According to HSE06@PBE, InGaAl₂O₆ (#146) (at 2 GPa) has a calculated bandgap of 4.7 eV.
At the HSE06@PBE level, InBAsP (#31) (-1.6% biaxial strain in the (001) plane) shows a calculated bandgap of 0.9 eV.
At the mBJ level, GaAl₃N₄ (#156) (-1.5% biaxial strain in the (0001) plane) shows a calculated bandgap of 4.4 eV. As measured, Al0.75Ga0.25N (alloy, wurtzite, P63mc) has a band gap of 5.25 eV (film, 300 K, deep-UV photoluminescence).
According to DFT (r2SCAN), a sheet of Sb2SeTe2 (+1.6% biaxial strain in its plane) has a calculated bandgap of 0.9 eV.